First-principles data

rhombohedral BiScY2O6 [#146] by LDA → electron effective mass 3.95 electron masses
zinc-blende aluminium arsenide by PBE (remark: without LO-TO splitting) → highest zone-center phonon 345 cm⁻¹; vs observed: highest zone-centre phonon = 363 cm⁻¹ (zinc blende, Raman)